Simulation summary

the study of a defect (r²SCAN, against HSE06's band edges) predicts that interstitial H in ZrW2O8 [P213] has an E_form (mid-gap Fermi level, growth conditions favoring the defect) of -0.12 eV.

r²SCAN+rVV10 predicts that Ba3O2Te [#71] has a ΔEf of -2.60 eV per atom.

DFT (r2SCAN) gives scheelite-type HfSiO4 [I41/a] a ρ of 7.71 g cm⁻³ and a cohesion energy of 7.11 eV per atom. Measurements on it find a density of 7.76 g/cm³ (scheelite type).

hybrid DFT (HSE06) predicts that the manganese scandium oxide Mn6Sc2O9 [#162] has a ΔEf of -2.39 eV per atom.

DFT (r2SCAN) predicts that the silver chromium oxide Ag2CrO2 [#164] has a net spin moment of 0.55 μ_B/atom.

DFT (r2SCAN) predicts that ThZr2CTe [Cmcm] has a mean atomic volume of 21.5 A^3/atom.

DFT (r2SCAN) predicts that the titanium rhenium boride TiRe2B4 [#71] has a ΔEf of -0.55 eV per atom.

hybrid DFT (HSE06) gives the magnesium nickel germanide MgNi2Ge2 [#164] a calculated E_gap of 0.00 eV.

r²SCAN+U gives Ag2CoGeO4 [#7] (remark: the crystal is unstable) an energy cost of O2 loss of 0.18 eV per molecule.

hybrid DFT (HSE06) gives zirconium(IV) selenide [#164] a calculated smallest direct gap of 1.88 eV, a calculated SOC-corrected band gap of 0.95 eV, a ρ of 4.89 g cm⁻³ and a decomposition energy ΔEd (compound minus competing phases) of -145 meV per atom. As measured, ZrSe2 (P-3m1) has a smallest direct gap of 1.61 eV, a band gap of 1.2 eV and a density of 5.47 g/cm³.

DFT (r2SCAN) gives Zr2TiMoSi2 [P-4m2] a net spin moment of 0.00 μ_B/atom.

DFT (r2SCAN) predicts that a (001)-oriented surface of calcium zirconium oxide Ca2ZrO4 [#61] has an E_vac − E_VBM of 4.87 eV.

DFT (r2SCAN) gives a (111)-oriented surface of TiTaFeCoAs2 [#11] a surface energy σ of 1.61 J/m^2.

hybrid DFT (HSE06) gives the strontium gallium oxide Sr12Ga14O33 [#1] a ΔEf of -2.41 eV per atom.

r²SCAN+rVV10 gives HgScIO6 [#163] a ΔEf of -1.36 eV per atom.

r²SCAN+rVV10 gives Ti2Te3 [R-3] (remark: the magnetic order is undecided) a net spin moment of 0.17 μ_B/atom.

DFT (r2SCAN) gives the (11-21) surface of ZrSn2 [P6222] a surface energy σ of 1.11 J/m^2.

r²SCAN+rVV10 predicts that MgSi16As20 [#12] has a ΔEf of -0.10 eV per atom.

DFT (r2SCAN) gives Cu16Ta9Nb6WO48 [#5] a ρ of 6.26 g cm⁻³, a decomposition energy ΔEd (compound minus competing phases) of 61 meV per atom and a cohesion energy of 6.14 eV per atom.

DFT (r2SCAN) gives a (010)-oriented surface of intermetallic TaBe [#63] a workfunction of 3.61 eV.

DFT (r2SCAN) gives Ba2ScInSnO3 [#129] an incompressibility of 65 GPa.

DFT (r2SCAN) predicts that intermetallic TiMoAl2 [#139] has a mean atomic volume of 15.4 A^3/atom.

DFT (r2SCAN) gives Ba3V2O8 [R-3m] an EST(h⁺) of 0.67 eV and an ε_STH − ε_VBM of 2.05 eV.

r²SCAN+rVV10 predicts that intermetallic CsCu4Sn2 [#166] has a ΔEf of -0.05 eV per atom.

DFT (r2SCAN) predicts that NaSr6O6(O2) [#8] has a ΔEf of -2.52 eV per atom.

r²SCAN+rVV10 predicts that CaMgS2 [Fd-3m] has a ΔEf of -2.06 eV per atom.

DFT (r2SCAN) gives a (0001)-oriented surface of Hf6C2N5 [#164] (remark: on (0001), O next to Hf, H to Hf and N) a r2SCAN activation energy for H2O dissociation from the gas phase of 0.25 eV, a H2O dissociation barrier relative to the adsorbed molecule at the r2SCAN level of 0.57 eV and a TS energy for H2O bond scission calculated with the r2SCAN meta-GGA of 0.25 eV.

DFT (r2SCAN) gives the actinium titanium oxide Ac2Ti3O9 [#140] a ρ of 6.71 g cm⁻³, a decomposition energy ΔEd (compound minus competing phases) of 20 meV per atom and a cohesion energy of 6.89 eV per atom.

DFT (r2SCAN) gives Ca2Ge4O9 [#2] a ρ of 4.05 g cm⁻³, a decomposition energy ΔEd (compound minus competing phases) of 57 meV per atom and a cohesion energy of 5.21 eV per atom.

DFT (r2SCAN) predicts that the (01-12) surface of Sc3TiTa4C8 [R-3m] has a r²SCAN adsorption energy of H of -0.64 eV.

hybrid DFT (HSE06) gives potassium auride [#221] a calculated E_gap of 0.00 eV.

DFT (r2SCAN) gives Zn19Hf11Zr8TaN40 [#8] a ρ of 8.03 g cm⁻³, a decomposition energy ΔEd (compound minus competing phases) of 37 meV per atom, a cohesion energy of 5.46 eV per atom and a total density of states (TDOS) at EF of 0.14 per eV per atom.